First-principles data

When the Ti-Pd-Al compound TiPdAl in P63/mmc is calculated with hybrid DFT (HSE06), the volume per atom is 15.1 Å³/atom.
We ran DFT (r2SCAN) on tantalum titanium vanadium silicide (TaTiVSi6) in Fmm2 and found that its volume per atom is 13.8 Å³/atom.
When InAl3Te4 in P63mc is calculated with HSE06+D3(BJ), the volume per atom is 30.4 Å³/atom.
We ran DFT (r2SCAN) on Na2HgSiS4 in I-42m (-4.5% uniaxial strain along [110]) and found that its volume per atom is 23.8 Å³/atom.
When fluorite-type PtGa2 is calculated with SevenNet-0 (machine-learned potential), the volume per atom is 18.0 Å³/atom. As measured, it has a volume of 17.21 Å³/atom (diffraction).
We ran SevenNet-0 (machine-learned potential) on RhPt5 in C2/m (+3.6% uniaxial strain along [100]) and found that its volume per atom is 15.5 Å³/atom.
We ran DFT (r2SCAN) on Ba3HfTi2O9 in P-3m1 and found that its volume per atom is 13.3 Å³/atom.
When the Ti-Ga compound Ti2Ga in P-62m is calculated with hybrid DFT (HSE06), the volume per atom is 16.4 Å³/atom. Experimentally, Ti2Ga (P63/mmc) has a volume of 16.15 Å³/atom (diffraction).
We ran mBEEF on ordered Sn0.5Si0.5O2 in I-4 and found that its volume per atom is 18.1 Å³/atom.
We ran OFR2 on Sn2GeSi5 in P3m1 (+1.6% biaxial strain in the (0001) plane) and found that its volume per atom is 24.2 Å³/atom.
When Ag4HF3 in Pm-3m is calculated with AM05, the volume per atom is 14.0 Å³/atom.
When SbO2At in Cmcm is calculated with r²SCAN+D3(BJ), the volume per atom is 20.2 Å³/atom.